First-principles data

We ran PBEsol on Ni₄Mg₂AsP₃ (Amm2, #38) and found that its polycrystalline shear wave velocity is 2.419 km s⁻¹ and its elastic Debye temperature θD is 341.0 K.
As measured, unstrained Mg3BN3 (P63/mmc) has a volume of 12.46 Å³/atom (diffraction). When Mg₃BN₃ (P4/mmm, #123) (+2.4% uniaxial strain along [001]) is calculated with PBEsol, the atomic volume is 11 A^3/atom.